DFT results

PtAu (Pm-3m) / r2SCAN / atomic volume 16.4 Å³/atom
Ge3 Mo5 (No. 140), -1.5% [001] uniaxial strain / PBEsol / atomic volume 14.7 Å³/atom
Fe1 Ga1 I6 (No. 8) / rev-vdW-DF2 / atomic volume 42.1 Å³/atom
ordered Mg0.25Cd0.25Hg0.5Se (No. 156) / MACE-MPA-0 (machine-learned potential) / atomic volume 29.9 Å³/atom
As2 Ga3 P1 (No. 119) / r2SCAN+rVV10 / atomic volume 21.7 Å³/atom
CaZn (Pm-3m) / PBEsol / atomic volume 23.6 Å³/atom
ordered CrGaSe0.5S2.5 (No. 8), spin polarisation off / r2SCAN+rVV10 / atomic volume 17.8 Å³/atom
molybdenum(III) chloride (MoCl3) (No. 221) / SevenNet-0 (machine-learned potential) / atomic volume 32.3 Å³/atom; vs measured: MoCl3 (C2/c): volume = 22.32 Å³/atom (diffraction)